{"compound": "CdCl8Li6", "space_group": "Fm-3m", "method": "DFT (PBE)", "energy of formation [eV per atom]": -1.68}
{"compound": "ordered In0.25Al0.75N", "space_group": "Cm", "system": "lattice fixed to that of GaAl3N4", "method": "PBE0", "calculated smallest direct gap [eV]": 4.983}
{"compound": "ordered Ge0.5Si2.5N4", "space_group": "I-4", "system": "(001) plane strained biaxially by +1.6%", "method": "PET-OMat-S+D3(BJ) (machine-learned potential)", "volume [Å³ per atom]": 10.0}
{"compound": "ordered W0.5Mo0.5N", "space_group": "P3m1", "system": "(0001) plane strained biaxially by +1%", "method": "DFT (r2SCAN)", "volume [Å³ per atom]": 10.3}
{"compound": "MoNb2W2", "space_group": "I4/mmm", "system": "(001) plane strained biaxially by +3%", "method": "PET-OMat-S (machine-learned potential)", "volume [Å³ per atom]": 17.5}
{"compound": "cobalt(II,III) sulfide (Co3S4)", "space_group": "Fd-3m", "system": "(001) plane strained biaxially by +1%", "method": "DFT (PBE)", "density of states within about 0.4 eV of the Fermi level [states/eV per atom]": 0.683, "energy relative to the unstrained cell [meV/atom]": 1.580, "mean in-plane stress, positive in tension [GPa]": 1.899}
{"compound": "cadmium dichloride (CdCl2)", "space_group": "R-3m", "expt.": "band gap 6.4 eV (single crystal, near-normal-incidence reflectance)", "method": "PBE0@PBE", "calculated band gap [eV]": 5.52}
{"compound": "O6PbPt2Sr", "space_group": "P-6m2", "method": "DFT (PBEsol)", "energy of formation [eV per atom]": -1.12}